DFT results

1. Ga₃PdY in Pnma: r²SCAN volume per atom 18.5 Å³/atom
2. C₂H₇CmO₈S in P1̄: r2SCAN+rVV10 volume per atom 9.3 Å³/atom
3. Bi₃Pt₂Te in P3̄m1: r2SCAN+rVV10 volume per atom 26.4 Å³/atom
4. K₂PbCuN₆O₁₂ in Fmmm: r²SCAN volume per atom 13.7 Å³/atom [measured: K2PbCuN6O12 (Fm-3): volume 13.81 Å³/atom (diffraction)]
5. ordered Sr₀.₇₅Ca₀.₂₅Ir₂ in R3m: r²SCAN volume per atom 18.7 Å³/atom
6. NiK₃Cl₆ in P4/mnc: r2SCAN+U+rVV10 volume per atom 26.7 Å³/atom
7. MnFeCrSe4 in P4122: r²SCAN volume per atom 21.5 Å³/atom
8. Cs₂SiSe₄ in C2/m: r2SCAN+rVV10 volume per atom 34.9 Å³/atom [measured: volume 35.12 Å³/atom (298 K, diffraction)]
9. Fr4TlSbCl12 in P4/mmm: r2SCAN+rVV10 volume per atom 31.7 Å³/atom
10. TaNb4Cu4Si4 in I4/m: r²SCAN volume per atom 14.3 Å³/atom
11. Cr₂AlS₄ in Fd3̄m: r²SCAN volume per atom 18.1 Å³/atom
12. Ir₄Pu₃P₄ in Immm: r²SCAN volume per atom 17.6 Å³/atom